| compound | symmetry | system | theory | remark | result | lab value |
|---|---|---|---|---|---|---|
| Al$_2$GaInO$_6$ | #8 | +1.5% [001] uniaxial strain | PET-OMat-S (machine-learned potential) | doubtful: it relaxed to a cell whose proportions differ from the given one's by over 8% | E(ε) − E(0) 1.028 meV/atom; σ$_{uniaxial}$ (tensile > 0) 1.604 GPa | - |
| CuInCo | #156 | - | optB88-vdW | - | E$_f$ 0.46 eV/atom | - |
| Sn$_6$Cr$_2$Mo | #21 | - | GGA-PBE | not the ground state | crystal density 8.149 g/cm3; average nearest-neighbour interatomic distance 2.918 angstrom; length of lattice vector a 5.348 angstrom; b lattice parameter 9.197 angstrom; c 7.558 angstrom; avg. NN distance at the Sn site (10 neighbors) 3.029 angstrom | - |
| GaPbMn$_6$C$_2$ | #123 | - | revPBE | doubtful: it includes the strain energy of another functional's geometry | E$_f$ 0.05 eV/atom | - |
| HfF$_2$I$_2$ | #65 | - | PBE+D3(BJ) | - | V/N 30.9 Å^3/atom | - |
| rutile MgF2 | P42/mnm | +0.8% uniaxial strain along [110] | vdW-DF-C09 | - | V/N 11.1 Å^3/atom | unstrained MgF2 (P42/mnm): volume = 10.73 Å³/atom (diffraction) |
| Au$_3$CsSe$_2$ | #164 | (10-10) plane strained biaxially by -1.5% | GGA-PBEsol | without LO-TO splitting | top zone-centre optical mode 245 cm^-1 | - |
| NbW3 | Cmmm | -3% biaxial strain in the (001) plane | GGA-PBEsol | - | electronic density of states near the Fermi level (within about 0.2 eV) 0.436 states/eV per atom; E(ε) − E(0) 47.97 meV/atom; average in-plane normal stress (+ tensile, − compressive) -16.97 GPa | - |
| Mo$_3$WS$_8$ | #44 | strained +1.8% in shear between [100] and [001] | GFN1-xTB (tight binding) | doubtful: it relaxed to a cell whose proportions differ from the given one's by over 8% | computed direct band gap 1.251 eV | - |
| HfZrAs2I2 | - | sheet | GGA-PBEsol | - | computed band-gap energy 0.85 eV | - |
| PbMgSSe | #156 | - | GGA-PBEsol | - | E$_f$ -0.76 eV/atom | - |
| Al$_2$ScP$_3$ | #187 | - | MACE-MPA-0 (machine-learned potential) | - | V/N 16.9 Å^3/atom | - |
| MoCrTaC$_3$ | #156 | under biaxial strain of +2% in the (0001) plane, other dimensions fixed | r²SCAN | - | magnetic moment 0.36 Bohr magnetons per atom | - |
| SnZrPbSrO$_6$ | #82 | - | GGA-PBEsol | - | electron effective mass m* 0.42 m₀ | - |
| Rb2SrSnIBr5 | Pmmm | - | GGA-PBEsol | - | electron effective mass m* 0.24 m₀ | - |
| PtPdGe$_2$ | #31 | - | LDA | doubtful: it includes the strain energy of another functional's geometry | E$_f$ -0.52 eV/atom | - |
| hexagonal iron monogermanide | - | spin-paired calculation | GGA-PBEsol | doubtful | electronic density of states near the Fermi level (within about 0.4 eV) 1.534 states/eV per atom | - |
| Zr$_2$PbCaO$_6$ | #25 | - | r²SCAN+rVV10 | doubtful | direction-averaged hole mass m$_h$ (harmonic mean) 2.310 m₀ | - |
| Ti$_3$C$_2$Cr | #194 | - | PET-OMat-S (machine-learned potential) | - | minimum optical phonon frequency ω$_{min}$ at the Γ point (imaginary modes negative) 56.30 cm^-1 | - |
| TiPbCu$_2$O$_4$ | #119 | pressure: 20 GPa | GGA-PBEsol | - | computed band-gap energy 0.00 eV | - |
| IrLaGe$_3$ | #107 | pressure: 4 GPa | LDA | - | V/N 18.6 Å^3/atom | - |
| SrCaO2 | R-3m | - | GGA-PBE | - | computed direct band gap 3.705 eV | - |
| SnWO5 | I4mm | at 6 GPa | SevenNet-l3i5 (machine-learned potential) | - | V/N 18.0 Å^3/atom | - |
| PtCo7Ge7Si | Cm | -2% biaxial strain in the (010) plane | GGA-PBEsol | - | d$_{max}$ from Co to its first coordination shell 3.020 angstrom; lattice strain perpendicular to the (010) planes 3.418 % | - |